Simulation summary

r2SCAN gives K4Na2AsBi (P-6m2) an electron effective mass of 0.11 mₑ.
PBEsol gives Ru3Ga (Pm-3m) an enthalpy of formation of 0.2 eV/atom.
r2SCAN gives Mg4RhPd2Ag (R-3m) (+2% biaxial strain in the (0001) plane) a computed VBM–CBM gap of 0.0 eV.
HSE06+D3(BJ) predicts that C4H8I4Sn (P-421c) (under 4.5 GPa) has a computed Eg^dir of 3.909 eV.
PBEsol predicts that CrV3P4 (Pm) has an enthalpy of formation of -0.8 eV/atom.
When As2Se3 (phase not stated) is measured, the electron mass is 0.36 m_e. rev-vdW-DF2 predicts that As2Se3 (P-3m1) has an electron effective mass of 0.11 mₑ.
PBEsol predicts that Co6PtGe4 (P3m1) (+1.5% (0001) biaxial strain) has a cell parameter a of 4.008 Å, a length of lattice vector c of 10.21 Å, a density of 9.807 g/cm³, an average distance from each atom to its closest neighbor of 2.353 Å, a shortest Co–X distance (X in the first shell) of 2.309 Å and a distance from cobalt to the furthest atom in its first coordination sphere of 2.868 Å.
LDA gives AlSiSbN4 (R3) a V/N of 17 A^3/atom.
r2SCAN predicts that MgHf4N5 (I4/m) (ε_[001] = +1.5%, uniaxial) has a mean ε_trans of -0.244 %.
r2SCAN+D3(BJ) predicts that Ga4BP5 (R3m) (at 6 GPa) has a V/N of 17 A^3/atom.
r2SCAN gives Ba2TiSnO6 (P4/mmm) (ε_[001] = +1.5%, uniaxial) a V/N of 14 A^3/atom.
Experimentally, unstrained VRu (Pm-3m) has a volume of 13.50 Å³/atom (diffraction). LDA gives B2 VRu (Pm-3m) (ε_[111] = +1.2%, uniaxial) a V/N of 13 A^3/atom.
Experiment gives CsPbBr3 (Pm-3m) a volume of 40.45 Å³/atom (diffraction). PBEsol predicts that cubic perovskite CsPbBr3 has a V/N of 40 A^3/atom.
r2SCAN predicts that Sr2LaTaO6 (R-3) has a shear modulus (VRH average) of 47.18 GPa, a Hill-averaged Young's modulus of 126.3 GPa, a second-order elastic constant C11 of 233.1 GPa, a second-order elastic constant C12 of 114.2 GPa and a second-order elastic constant C13 of 76.45 GPa.
r2SCAN+rVV10 gives Hf4TiSe5Te5 (P3m1) an enthalpy of formation of -1.2 eV/atom.
r2SCAN+D3(BJ) predicts that AsOF (Cc) (under 2 GPa) (remark: doubtful) has an electron effective mass of 0.86 mₑ.